{"formula": "BaLuO6Br", "sg": "P312", "xc": "DFT (LDA)", "calculated E_g^dir [eV]": 1.037}
{"formula": "VNi6Bi", "sg": "P4/mmm", "case": "-2% biaxial strain in the (001) plane", "xc": "DFT-r2SCAN", "lattice strain Δd/d_0 of the (001) planes [%]": 2.435}
{"formula": "TeO2", "sg": "Fdd2", "measured": "TeO2 (P41212): volume = 14.66 Å³/atom (diffraction)", "xc": "DFT-HSE06", "average volume per atom [Å³ per atom]": 16.2}
{"formula": "BaCoNiP2", "sg": "I-4m2", "xc": "DFT (LDA)", "remark": "doubtful: it includes the strain energy of another functional's geometry", "ΔH_f [eV per atom]": -0.87}
{"formula": "Ti2N", "sg": "P-31m", "measured": "Ti2N (I41/amd): volume = 12.58 Å³/atom (diffraction)", "xc": "DFT (LDA)", "average volume per atom [Å³ per atom]": 11.6}
{"formula": "Hf2AlSi2", "sg": "Immm", "xc": "HSE03", "remark": "without LO-TO splitting", "highest optical phonon frequency at Γ [cm^-1]": 451}
{"formula": "GaSb2O4Br", "sg": "P4/mmm", "xc": "MACE-MPA-0 (machine-learned potential)", "ΔH_f [eV per atom]": -1.42}
{"formula": "Ba3Ag2Cd2As4", "sg": "P-3m1", "xc": "DFT-PBEsol", "remark": "without LO-TO splitting", "highest optical phonon frequency at Γ [cm^-1]": 171}
{"formula": "Rb3RhH6", "sg": "Fm-3m", "xc": "DFT-r2SCAN", "cell parameter a [Å]": 8.695, "theoretical density [g/cm3]": 3.692, "average nearest-neighbor distance ⟨d_NN⟩ [Å]": 2.057}
{"formula": "CdSn4Te5", "sg": "I4/mmm", "xc": "revTPSS", "near-Fermi-level density of states (DOS, window half-width ≈ 0.2 eV) [states/eV per atom]": 0.101}
{"formula": "Cd2HgZnTe4", "sg": "Pmm2", "xc": "N12", "bulk elastic modulus [GPa]": 40}
{"formula": "SrO2", "sg": "C2/c", "xc": "DFT-HSE06", "calculated band gap E_g [eV]": 5.12}
{"formula": "FrTl2NbS4", "sg": "I-42m", "case": "-1.6% uniaxial strain along [110]", "xc": "PET-MAD-S 1.6+D3(BJ) (machine-learned potential)", "average volume per atom [Å³ per atom]": 31.5}
{"formula": "Mg2Rh4GaSi", "sg": "P4/mmm", "xc": "DFT-PBEsol", "average volume per atom [Å³ per atom]": 13.4}
{"formula": "KGaSe2", "sg": "I-42d", "xc": "PET-MAD-S 1.6 (machine-learned potential)", "bulk elastic modulus [GPa]": 28}
{"formula": "CaSc2Cu3", "sg": "P4/mmm", "xc": "PET-OMat-S (machine-learned potential)", "remark": "without LO-TO splitting", "highest optical phonon frequency at Γ [cm^-1]": 222}
{"formula": "AuCu4In3", "sg": "Pmm2", "xc": "DFT-r2SCAN", "average volume per atom [Å³ per atom]": 18.1}
{"formula": "Pd2Au8InSn", "sg": "P-1", "xc": "SevenNet-l3i5 (machine-learned potential)", "aggregate shear-wave velocity V_S [km/s]": 0.870, "θ_D^el [K]": 112.0}
{"formula": "CoNiSi2", "sg": "Pmc21", "xc": "DFT-r2SCAN", "cell parameter a [Å]": 3.151, "lattice parameter b [Å]": 5.750, "c-axis lattice parameter [Å]": 5.157, "theoretical density [g/cm3]": 6.177, "average nearest-neighbor distance ⟨d_NN⟩ [Å]": 2.257}
{"formula": "ordered ScAl0.5Ga0.5", "sg": "P4/mmm", "xc": "DFT-r2SCAN", "ΔH_f [eV per atom]": -0.56}
{"formula": "PbGeS2", "sg": "Amm2", "xc": "r²SCAN+rVV10+SOC", "ΔH_f [eV per atom]": -0.42}
{"formula": "Rb3AuI2", "sg": "I4/mmm", "xc": "rev-vdW-DF2", "electron effective mass [m0]": 0.58}
{"formula": "Si5C3", "sg": "I-42m", "case": "+3% uniaxial strain along [001]", "xc": "PBEsol on HSE06 bands+SOC", "electron mobility μ_e in the loading direction at T = 300 K [cm² V⁻¹ s⁻¹]": 4058}
{"formula": "In4SiO8", "sg": "C2/m", "xc": "DFT-HSE06", "electron effective mass [m0]": 0.27}
{"formula": "BaNi2P2", "sg": "I4/mmm", "case": "at 4.5 GPa", "xc": "optPBE-vdW", "average volume per atom [Å³ per atom]": 17.8}
{"formula": "CdPbGeO4", "sg": "Pmc21", "case": "+1.6% biaxial strain in the (100) plane", "xc": "DFT-r2SCAN", "calculated band gap E_g [eV]": 0.00}
{"formula": "SrPt4Ag", "sg": "F-43m", "xc": "DFT-PBEsol", "bulk elastic modulus [GPa]": 162}
{"formula": "Ag2AsS3", "sg": "Imm2", "xc": "optB88-vdW", "ΔH_f [eV per atom]": -0.16}
{"formula": "InCdBiCl6", "sg": "P312", "xc": "DD-r²SCANH", "calculated band gap E_g [eV]": 5.15}
{"formula": "SnZn4Se5", "sg": "I-4", "xc": "DFT-PBEsol", "average volume per atom [Å³ per atom]": 24.7}
{"formula": "KAcSeTe", "sg": "R3m", "xc": "DFT-PBEsol", "elastic tensor component C33 [GPa]": 36.64, "elastic tensor component C44 [GPa]": 16.73, "isotropic Poisson ratio (VRH)": 0.255, "polycrystalline longitudinal sound velocity [km/s]": 3.038, "aggregate shear-wave velocity V_S [km/s]": 1.744, "θ_D^el [K]": 173.6}
{"formula": "Pt4Pb", "sg": "I4/m", "xc": "LAK", "near-Fermi-level density of states (DOS, window half-width ≈ 0.2 eV) [states/eV per atom]": 0.883}